DFT results

Sr2CdWO6 in Imm2 by LAK (remark: doubtful: it includes the strain energy of another functional's geometry) → ΔHf -2.64 eV per atom
NbVZn6 in P4/mmm, +1.5% biaxial strain in the (001) plane by PBE → out-of-plane strain ε⊥ for the (001) orientation -1.442 %
H2ZrMoO6 in R-3 by PBE → effective mass of electrons 0.65 m_0
rock-salt VC in Fm-3m, -2% biaxial strain in the (001) plane by PBEsol → lowest Γ-point phonon frequency excluding acoustic modes (imaginary reported as negative) 545.1 cm^-1
MoSnS3Se in P3m1, keeping the VSnS3Se lattice by r2SCAN (remark: doubtful) → density of states within about 0.2 eV of the Fermi energy 0.174 states/eV per atom
Zr4TaNbMo2N8 in Fmm2, ε_biax = +1% in the (001) plane by PBEsol → longest center-to-vertex distance in the Nb coordination polyhedron 2.214 Å, out-of-plane strain ε⊥ for the (001) orientation -0.676 %
Co4NiAl5 in P4/m, ε_biax = -3.6% in the (001) plane by PBE → average volume per atom 11.6 Å³/atom
AlBN2 in P-4m2, [100], [001] shear strain component = +2.4% by PET-MAD-S 1.6+D3(BJ) (machine-learned potential) (remark: without LO-TO splitting) → ω_max(Γ) 969 cm^-1
tungsten trisulfide (WS3) in P4/ncc by PBE0 → calculated band-gap energy 2.36 eV
Mo2Ga5 in P4/mbm by PBE → lattice parameter a 9.132 Å, cell length c 2.738 Å, calculated density 7.864 g/cc, mean distance to the closest neighbouring atom 2.701 Å, min. Mo–1NN distance 2.691 Å, longest center-to-vertex distance in the Mo coordination polyhedron 2.794 Å
Ti2CuAl3 in Cm, -1.5% biaxial strain in the (010) plane by r2SCAN → density of states within about 0.2 eV of the Fermi energy 0.665 states/eV per atom, strain energy Es 4.216 meV per atom, mean biaxial stress (tension positive) -3.016 GPa
Ce2SbO2 in I4/mmm, keeping the Ce2BiO2 lattice by SCAN → density of states within about 0.2 eV of the Fermi energy 1.054 states/eV per atom, DOS spin polarization near EF 72.36 %, maximum site-projected spin moment 0.681 Bohr magnetons
AuAg7InSn in Pm, -0.8% [001] uniaxial strain by optB88-vdW → density of states within about 0.2 eV of the Fermi energy 0.308 states/eV per atom
ordered PbSn0.5Ge0.5 in P-4m2 by LDA → bulk elastic modulus 42 GPa
Pt6InBi in P4/mmm by PBE → lattice parameter a 4.103 Å, cell length c 8.224 Å, calculated density 17.92 g/cc, mean distance to the closest neighbouring atom 2.866 Å, min. Bi–1NN distance 2.901 Å, longest center-to-vertex distance in the Bi coordination polyhedron 2.956 Å
CdZn2S3 in P3m1, keeping the CdZn2Se3 lattice by LDA → elastic stiffness constant C33 92.75 GPa, elastic stiffness constant C44 24.60 GPa
Zn2SbI in P-6m2, at 0.5 GPa by revPBE (remark: without LO-TO splitting) → ω_max(Γ) 144 cm^-1
SnGeSi2O8 in P3m1 by MACE-MPA-0 (machine-learned potential) → lowest Γ-point phonon frequency excluding acoustic modes (imaginary reported as negative) -228.7 cm^-1
NaMg in Pmmn by PBEsol → density of states within about 0.2 eV of the Fermi energy 0.444 states/eV per atom
BiRuLa2O6 in R3, at 5 GPa by SCAN → magnetic moment 0.10 μB per atom
Mg2InAl3O8 in Cm, ε_biax = -0.8% in the (100) plane by PET-OMAD-S+D3(BJ) (machine-learned potential) → average volume per atom 10.2 Å³/atom
MgCdSSe in P3m1, ε_biax = -1.2% in the (10-10) plane by WC → calculated band-gap energy 1.23 eV
MgZnSn2O6 in R3, keeping the CdZnSn2O6 lattice by PBEsol → mean distance to the closest neighbouring atom 2.071 Å, mean distance between the magnesium site and the 6 closest atoms 2.189 Å
L12 PdCu3 by rSCAN → density of states within about 0.2 eV of the Fermi energy 0.353 states/eV per atom, mean carrier speed at the Fermi energy 7.368 10⁵ m/s
HgSiSb2 in R3m, 1.5 GPa by PBE → volumetric strain -3.289 %
BiSbS2I2 in Pmn21 by PBE+D3(BJ) → effective mass of electrons 0.33 m_0
K2MgHfO4 in C2/m, +2% [001] uniaxial strain by PBEsol → longest center-to-vertex distance in the K coordination polyhedron 2.717 Å, average transverse strain -0.409 %
B2 lead telluride by GFN1-xTB (tight binding) → ΔE relative to the B1 phase 179.5 meV per atom
ordered Ga0.5Al0.5Sb in C2/m, ε_biax = +1% in the (001) plane by SCAN (remark: doubtful: the k-mesh, or the interpolation on it, may be too coarse) → density of states within about 0.2 eV of the Fermi energy 0.350 states/eV per atom, mean carrier speed at the Fermi energy 9.695 10⁵ m/s
gallium antimonide (GaSb) by PBE → polycrystalline shear modulus in the Voigt-Reuss-Hill approximation 28.54 GPa, polycrystalline Young's modulus (Hill) 70.88 GPa, elastic stiffness constant C11 72.85 GPa, elastic stiffness constant C12 32.17 GPa, elastic stiffness constant C44 35.81 GPa, ν (Hill average) 0.242; vs expt.: shear modulus 35.4 GPa (zincblende, isotropic polycrystal average), Young's modulus 76 GPa (sphalerite), C11 88.39 GPa (single crystal, 298 K), C12 40 GPa, C44 43.16 GPa (298 K, ultrasonic wave velocities), Poisson's ratio 0.248 (isotropic average of measured elastic constants)
HfSiC2 in P3m1 by optB86b-vdW → calculated band-gap energy 0.85 eV
HfFe2 in Fd-3m by PBEsol (remark: doubtful) → elastic stiffness constant C11 276.4 GPa, elastic stiffness constant C12 137.4 GPa, ν (Hill average) 0.294, longitudinal acoustic velocity (polycrystalline average) 5.046 km/s